{"formula": "orthorhombic potassium vanadium trifluoride (KVF3)", "sg": "#36", "xc": "r2SCAN+U", "theoretical density [g/cm^3]": 3.33}
{"formula": "rhombohedral trisodium trithioarsenite (Na3AsS3)", "sg": "#161", "xc": "GGA-PBE", "calculated E_gap [eV]": 2.2}
{"formula": "monoclinic NaLu5C2O4", "sg": "#12", "xc": "r²SCAN", "formation energy per atom [eV atom⁻¹]": -2.3}
{"formula": "Rb2Co2O5", "sg": "C2/m", "xc": "r2SCAN+rVV10", "formation energy per atom [eV atom⁻¹]": -1.3}
{"formula": "rhombohedral CGT (CrGeTe3)", "sg": "#148", "xc": "HSE06", "calculated E_gap [eV]": 0.8, "measured": "band gap 0.6 eV (indirect, approximate)"}
{"formula": "rhombohedral Cs3PtF", "sg": "#167", "xc": "HSE06", "calculated E_gap [eV]": 2.3}
{"formula": "tetragonal KLiMn2As2", "sg": "#129", "xc": "r²SCAN", "theoretical density [g/cm^3]": 3.95, "cohesive energy [eV atom⁻¹]": 3.14}
{"formula": "tetragonal CsFeF4", "sg": "#123", "xc": "r²SCAN", "formation energy per atom [eV atom⁻¹]": -2.8}
{"formula": "rhombohedral NiTiCl6", "sg": "#148", "xc": "r2SCAN+U", "formation energy per atom [eV atom⁻¹]": -1.4}
{"formula": "monoclinic ZnCo2O3", "sg": "#9", "xc": "PBE+U", "maximum local magnetic moment [Bohr magnetons]": 2.43, "volume magnetization μ_0M [T]": 0.00, "energy of the lowest non-ferromagnetic order relative to the ferromagnetic state [meV per magnetic atom]": -46}
{"formula": "triclinic K3FeTe2O9", "sg": "#2", "xc": "r²SCAN", "cell volume per atom [A^3/atom]": 15}
{"formula": "KBiF4", "sg": "P21", "xc": "PBE0", "calculated lowest direct bandgap [eV]": 7.49, "theoretical density [g/cm^3]": 5.33}
{"formula": "monoclinic LaSiP3", "sg": "#14", "xc": "HSE06", "calculated lowest direct bandgap [eV]": 1.58}
{"formula": "SrIn2Po4", "sg": "Cccm", "xc": "r²SCAN", "net magnetization [Bohr magnetons per atom]": 0.0}
{"formula": "cubic calcium metal (Ca)", "sg": "#223", "xc": "r²SCAN", "cell volume per atom [A^3/atom]": 43, "measured": "Ca (Fm-3m): volume 43.93 Å³/atom (298 K, diffraction)"}
{"formula": "tetragonal Ba2CoSbO6", "sg": "#127", "xc": "r2SCAN+U", "formation energy per atom [eV atom⁻¹]": -2.3}